Simulation summary

band alignment (HSE06, as a correction to r2SCAN) gives the (01-12) surface of Ra3Mo2O9 (R-3c) (against: GaAs) a ΔEc relative to GaAs (HSE06) of 1.57 eV, a HSE06 hole injection barrier from GaAs of 1.42 eV and a lower of the HSE06 electron and hole injection barriers from GaAs of 1.42 eV.
DFT (r2SCAN) gives Nb2Mo4PdHg5C4 (P-3m1) a ΔHf of -0.13 eV per atom.
DFT (r2SCAN) predicts that Au₂In₇NaRh₂ (Cmm2) has a ΔHf of -0.32 eV per atom.
hybrid DFT (HSE06) predicts that rock-salt OZn (remark: or more) has a smallest HSE06 direct gap between the first and second conduction bands near the band edge of 3 eV and a minimum vertical separation between the two lowest conduction bands near the CBM (HSE06, up to 5 eV) of 5.00 eV.
the study of a defect (r2SCAN, against HSE06's band edges) predicts that the Sb_U defect in O₃U (Pm-3m) has an energy of formation of the defect with the Fermi energy at the gap centre, in the growth limit that favours it of 1.24 eV.
revTPSS predicts that NbGeSb (P4/nmm) has a calculated density of 8.42 g/cm3 and a density of states at the Fermi level of 0.25 per eV per atom.
hybrid DFT (HSE06) gives Be3Al2Si3As8 (P-4) (no spin) a ΔHf of -0.35 eV per atom.
PBEsol ΔSCF, scaled to measurement gives BaCaH₆KLi (F-43m) (remark: in a strongly distorted host) an estimated lowest 4f→5d absorption energy of Ce³⁺ of 1.66 eV.
r2SCAN, from the Fermi surface predicts that CoTa (Pm-3m) has a mean free-carrier plasma frequency ωpl of 3.66 eV.
DFT (r2SCAN) gives Mg₃N₇Zr₄ (R3m) a ΔHf of -1.56 eV per atom.
r2SCAN+rVV10 predicts that CsNaPtTe3 (P21/m) has an average volume per atom of 37.4 Å³/atom.
DFT (r2SCAN) gives N₄Y₂Zn₃ (P2₁/m) a calculated density of 6.11 g/cm3, a formation energy with respect to competing phases of 37 meV atom⁻¹ and a crystal binding energy relative to isolated atoms of 4.42 eV per atom.